First-principles data

Nb-Pt compound NbPt3 (Pm-3m, No. 221) by MACE-MPA-0 (machine-learned potential) → V/N 16.0 Å³/atom [expt.: NbPt3 (P21/m): volume 15.35 Å³/atom (diffraction)]
Ta3Ga4 (Immm) by DFT (r2SCAN) (remark: doubtful: it includes the strain energy of another functional's geometry) → formation energy -0.09 eV/atom
Pb4SSe2Te (Imma), Imma order with 62% unlike pairs by DFT-LDA (remark: doubtful: it includes the strain energy of another functional's geometry) → total energy with respect to the P2/m-ordered phase 17.19 meV atom⁻¹
Hf3Co2Ir2Si5 (Pmm2) by DFT (PBEsol) → DOS near E_F (about ±0.4 eV) 0.484 states/eV per atom
Ba3MnSb2O6 (P-3m1, No. 164), pressurized to 6 GPa by DFT (r2SCAN) → V/N 16.3 Å³/atom
C12H12S4 (P21/c, No. 14), pressurized to 2 GPa by r2SCAN+D3(BJ)-ATM (remark: doubtful: the cell isn't fully relaxed) → V/N 9.2 Å³/atom [expt.: C12H12S4 (P21/c) at ambient pressure: volume 10.66 Å³/atom (296 K, diffraction)]
Cd2Hg2SeTe3 (P1, No. 1) by revPBE0 (remark: doubtful: it includes the strain energy of another functional's geometry) → total energy with respect to the Amm2-ordered phase 3.967 meV atom⁻¹
Sb2GaP2As (Imm2, No. 44) by DFT (PBEsol) → formation energy 0.21 eV/atom
Mn-Fe compound MnFe15 (Pm-3m, No. 221) by DFT (PBEsol) → magnetic moment per atom 2.03 μB/atom
AsPTe2S4 (P1) by RPA@r2SCAN (remark: doubtful: it includes the strain energy of another functional's geometry) → formation energy -0.12 eV/atom
CuC6F5 (Cmcm, No. 63) by rev-vdW-DF2 → V/N 12.1 Å³/atom
Mn-Fe compound MnFe4 (C2/m, No. 12), ε_biax = +2.4% in the (001) plane by PBEsol+DMFT → calculated VBM–CBM gap 0.00 eV